First-principles data

EAM (force field) gives intermetallic AlCoPtNi (No. 47) (ε_[001] = -1%, uniaxial) a cell volume per atom of 13.0 Å³/atom.
rigid-ion Morse (force field) gives barium titanium tin oxide (Ba₂TiSnO₆) (No. 123) (ε_[110] = +4.5%, uniaxial) a cell volume per atom of 13.8 Å³/atom.
DFT (r2SCAN) gives Pd (No. 229) a cell volume per atom of 15.2 Å³/atom. Measurements on Pd (Fm-3m) find a volume of 14.75 Å³/atom (diffraction).
DFT (PBE) predicts that ordered Sn₀.₅Ge₁.₅SiN₄ (No. 6) (ε_[100] = +0.75%, uniaxial) has a cell volume per atom of 12.6 Å³/atom.
DFT (PBEsol) gives tungsten ruthenium oxide (WRu₃O₈) (No. 10) (ε_biax = +1.5% in the (001) plane) a cell volume per atom of 10.6 Å³/atom.
DFT (PBEsol) gives ilmenite-type MnGeO₃ (No. 148) (under an applied pressure of 5 GPa) a cell volume per atom of 10.1 Å³/atom. When MnGeO3 (Pbca) at ambient pressure is measured, the volume is 12.07 Å³/atom (diffraction).
revPBE predicts that fluorite HfO₂ has a cell volume per atom of 11.0 Å³/atom. In experiments on it, the volume is 11.15 Å³/atom (diffraction).
PBE+D3 gives NaOH (Pbcm) a cell volume per atom of 9.5 Å³/atom. In experiments on NaOH (P21/m), the volume is 10.98 Å³/atom (diffraction).